* WZ InAs: PBEsol shear modulus (Hill average) 25.43 GPa, Young's modulus (Hill average) 66.18 GPa, elastic constant C11 92.07 GPa, elastic constant C12 41.81 GPa, elastic constant C13 30.81 GPa, elastic constant C33 108.8 GPa [experiment: InAs (F-43m): shear modulus 29.5 GPa (isotropic average of measured elastic constants), Young's modulus 74 GPa]
* HfRuPtSi2 in I-4m2: PET-OMAD-S (machine-learned potential) shear modulus (Hill average) 92.86 GPa, Young's modulus (Hill average) 241.3 GPa, elastic constant C11 288.2 GPa, elastic constant C12 175.0 GPa, elastic constant C13 129.8 GPa, elastic constant C33 358.0 GPa
* cubic AlAs: PET-OMAD-S (machine-learned potential) shear modulus (Hill average) 36.54 GPa, Young's modulus (Hill average) 92.86 GPa, elastic constant C11 99.77 GPa, elastic constant C12 51.28 GPa, elastic constant C44 48.12 GPa, Poisson's ratio (Hill average) 0.271 [experiment: shear modulus 42.4 GPa, Young's modulus 116 GPa, C11 119.3 GPa (zinc blende, 300 K), C12 57.5 GPa (zincblende), C44 59.9 GPa (zinc blende, 77 K), Poisson's ratio 0.3 (zincblende)]
* Mo2 Nb1 W1 in Cmmm: PET-OMAD-S (machine-learned potential) shear modulus (Hill average) 85.85 GPa, Young's modulus (Hill average) 229.9 GPa, Poisson's ratio (Hill average) 0.339, longitudinal speed of sound in a polycrystal 5.369 km/s, transverse speed of sound in a polycrystal 2.650 km/s, elastic Debye temperature 352.1 K
* As1 Sb3 Sn4 in Pm-3m: PET-OMAD-S (machine-learned potential) shear modulus (Hill average) 26.72 GPa, Young's modulus (Hill average) 69.45 GPa, highest zone-centre vibration of the computed cell 135.1 cm⁻¹, Poisson's ratio (Hill average) 0.300, longitudinal speed of sound in a polycrystal 3.645 km/s, transverse speed of sound in a polycrystal 1.950 km/s
* Cs3 F4 K1 in Pm-3m: PBEsol shear modulus (Hill average) 11.85 GPa, Young's modulus (Hill average) 31.00 GPa, highest zone-centre vibration of the computed cell 161.8 cm⁻¹, Poisson's ratio (Hill average) 0.308, longitudinal speed of sound in a polycrystal 3.162 km/s, transverse speed of sound in a polycrystal 1.665 km/s
* Cd1 Mg3 O4 in Pm-3m: PBEsol shear modulus (Hill average) 90.04 GPa, Young's modulus (Hill average) 226.2 GPa, highest zone-centre vibration of the computed cell 567.9 cm⁻¹, energy of mixing from CdO and MgO in the Fm-3m structure 125.9 meV/atom, Poisson's ratio (Hill average) 0.256, longitudinal speed of sound in a polycrystal 7.506 km/s
* hawleyite (CdS): r2SCAN shear modulus (Hill average) 17.09 GPa, Young's modulus (Hill average) 46.87 GPa, elastic constant C11 72.91 GPa, elastic constant C12 54.39 GPa, elastic constant C44 25.75 GPa [experiment: CdS (P63mc): Young's modulus 42 GPa; CdS (hexagonal, P63mc): shear modulus 15 GPa (polycrystal, 293 K)]
* Na2O in Fm-3m: PBEsol shear modulus (Hill average) 31.84 GPa, Young's modulus (Hill average) 78.42 GPa, elastic constant C11 107.4 GPa, elastic constant C12 19.30 GPa, elastic constant C44 25.57 GPa, highest zone-centre vibration of the computed cell 350.9 cm⁻¹
* B1 Ga1 P2 in P3m1: PBEsol shear modulus (Hill average) 81.76 GPa, Young's modulus (Hill average) 197.1 GPa, elastic constant C11 218.0 GPa, elastic constant C12 51.93 GPa, elastic constant C13 40.64 GPa
* TiTaMoAl5 in P4/mmm: PET-OMAD-S (machine-learned potential) shear modulus (Hill average) 66.43 GPa, Young's modulus (Hill average) 169.7 GPa, elastic constant C11 182.9 GPa, elastic constant C12 129.5 GPa, elastic constant C13 84.27 GPa, elastic constant C33 185.2 GPa
* C6 Ca1 in Pm-3m: MACE-MPA-0 (machine-learned potential) shear modulus (Hill average) 23.57 GPa, Young's modulus (Hill average) 68.72 GPa, elastic constant C11 384.2 GPa, elastic constant C12 214.1 GPa, elastic constant C44 5.99 GPa, Poisson's ratio (Hill average) 0.458
* C1 Ta1 Ti1 in R3m: PET-OMat-S (machine-learned potential) shear modulus (Hill average) 49.00 GPa, Young's modulus (Hill average) 134.3 GPa, elastic constant C11 312.9 GPa, elastic constant C12 107.5 GPa, elastic constant C13 111.1 GPa, elastic constant C33 272.5 GPa
* Co1 Cu1 Ga2 in Fm-3m: PET-OMat-S (machine-learned potential) shear modulus (Hill average) 28.98 GPa, Young's modulus (Hill average) 81.09 GPa, elastic constant C11 142.6 GPa, elastic constant C12 129.3 GPa, elastic constant C44 67.89 GPa, Poisson's ratio (Hill average) 0.399
* Br4 Cl2 Cs2 Sn1 in I4/mmm: PBEsol shear modulus (Hill average) 6.28 GPa, Young's modulus (Hill average) 15.85 GPa, highest zone-centre vibration of the computed cell 279.7 cm⁻¹, energy of mixing from Cs2SnCl6 and Cs2SnBr6 in the Fm-3m structure 3.749 meV/atom, Poisson's ratio (Hill average) 0.262, longitudinal speed of sound in a polycrystal 2.146 km/s
* Ge1 O8 Sn3 in Immm: PBEsol shear modulus (Hill average) 89.80 GPa, Young's modulus (Hill average) 233.7 GPa, highest zone-centre vibration of the computed cell 768.9 cm⁻¹, energy of mixing from SnO2 and GeO2 in the P42/mnm structure 31.72 meV/atom, Poisson's ratio (Hill average) 0.301, longitudinal speed of sound in a polycrystal 6.866 km/s
* SrMg3O4 in Pm-3m: PBEsol shear modulus (Hill average) 88.86 GPa, Young's modulus (Hill average) 216.5 GPa, highest zone-centre vibration of the computed cell 582.9 cm⁻¹, Poisson's ratio (Hill average) 0.218, longitudinal speed of sound in a polycrystal 7.921 km/s, transverse speed of sound in a polycrystal 4.757 km/s
* I1 K1 in Fm-3m: PET-OMAD-S (machine-learned potential) shear modulus (Hill average) 5.42 GPa, Young's modulus (Hill average) 14.16 GPa, elastic constant C11 27.89 GPa, elastic constant C12 4.42 GPa, elastic constant C44 3.04 GPa, Poisson's ratio (Hill average) 0.307 [experiment: shear modulus 5.96 GPa, Young's modulus 14 GPa, C11 27 GPa (NaCl type, single crystal), C12 4.3 GPa (cubic, single crystal, 298 K), C44 3.7 GPa (cubic, single crystal, 298 K), Poisson's ratio 0.3]
* rock-salt ScP: CHGNet 0.3.0 (machine-learned potential) shear modulus (Hill average) 24.06 GPa, Young's modulus (Hill average) 65.03 GPa, elastic constant C11 96.58 GPa, elastic constant C12 61.06 GPa, elastic constant C44 29.49 GPa, Poisson's ratio (Hill average) 0.351
* T2-MgAl2C2, -1% axial strain in the [11-20] direction: PBEsol shear modulus (Hill average) 96.27 GPa, Young's modulus (Hill average) 235.3 GPa, energy relative to the unstrained cell 0.956 meV/atom, uniaxial stress, positive in tension -2.587 GPa, Poisson's ratio (Hill average) 0.222
* TiGeO4 in Cmmm: PBEsol shear modulus (Hill average) 122.7 GPa, Young's modulus (Hill average) 311.9 GPa, Poisson's ratio (Hill average) 0.271, longitudinal speed of sound in a polycrystal 8.699 km/s, transverse speed of sound in a polycrystal 4.874 km/s, elastic Debye temperature 752.5 K
* F2 H1 Na1 in R-3m, pressure: 2 GPa: PBEsol shear modulus (Hill average) 7.84 GPa, Young's modulus (Hill average) 22.22 GPa, elastic constant C11 52.74 GPa, elastic constant C12 27.98 GPa, elastic constant C13 39.62 GPa
* K1 S2 Y1 in R-3m: PBEsol shear modulus (Hill average) 30.26 GPa, Young's modulus (Hill average) 74.82 GPa, elastic constant C11 97.21 GPa, elastic constant C12 26.09 GPa, elastic constant C13 26.01 GPa
* B1 AgBr: PBEsol shear modulus (Hill average) 10.63 GPa, Young's modulus (Hill average) 29.88 GPa, elastic constant C11 79.28 GPa, elastic constant C12 39.54 GPa, elastic constant C44 6.80 GPa, highest zone-centre vibration of the computed cell 135.3 cm⁻¹ [experiment: shear modulus 8.8 GPa, Young's modulus 25.3 GPa, C11 56.2 GPa (rock salt, single crystal), C12 32.7 GPa (NaCl type, single crystal, 300 K), C44 7.24 GPa (NaCl type, single crystal, 300 K, adiabatic)]